caesium silver bismuth bromide double perovskite, (001) in-plane biaxial strain of +1.5%, no out-of-plane cell relaxation
functional: M11
calculated electronic band gap: 6.82 eV
experimental value: unstrained Cs2AgBiBr6 (double perovskite, Fm-3m): band gap = 1.95 eV (diffuse reflectance)

LaNi2Ga2 in I4/mmm
functional: r²SCAN
lowest zone-center optical phonon frequency (negative if imaginary): 56.64 cm^-1

InGaS2 in P21/m, +2.4% biaxial strain in the (010) plane
functional: HSE06
calculated electronic band gap: 1.62 eV

Ba2ZnAsP in Ima2
functional: PET-MAD-S 1.6+D3(BJ) (machine-learned potential)
formation energy per atom: -1.17 eV per atom

TaVIr6Al4 in I4/mmm, +2.4% uniaxial strain along [001], other dimensions held
functional: r²SCAN
calculated electronic band gap: 0.00 eV

Ba4SrAu2S7O in Cm, +1.5% biaxial strain in the (100) plane
functional: HSE06
calculated direct gap Eg,dir: 1.123 eV

Mg2CdZnO4 in P-42m
functional: PBEsol
electron effective mass m*: 0.23 m₀

LiLaPtSn in F-43m, on the lattice of LiScPtSn
functional: AM05
calculated electronic band gap: 0.79 eV

InPO4 in Cmmm, +1.8% shear strain between [010] and [100]
functional: M06
calculated direct gap Eg,dir: 3.605 eV

ordered Ga0.75Al0.25N in P3m1
functional: PBEsol on HSE06 bands with spin–orbit coupling
basal-plane hole mobility at 300 K: 57.24 cm²/Vs
μh along c at 300 K: 13.55 cm²/Vs
average μh in the strain plane at 300 K: 57.24 cm²/Vs
out-of-plane hole mobility at 300 K (normal to the strain plane): 13.55 cm²/Vs

Sn3Zn2SeSTe3 in Cm
functional: PET-MAD-S 1.6 (machine-learned potential)
Voigt–Reuss–Hill shear modulus: 12.83 GPa
Young's modulus (Voigt–Reuss–Hill average): 31.70 GPa
isotropic Poisson ratio (VRH): 0.236
vL (polycrystal): 2.655 km/s
speed of sound (shear waves, polycrystal): 1.561 km/s
Debye temperature from elastic constants: 164.1 K

BaSrAl4S4Se4 in C222
functional: HSE06
cell volume per atom: 26.6 A^3/atom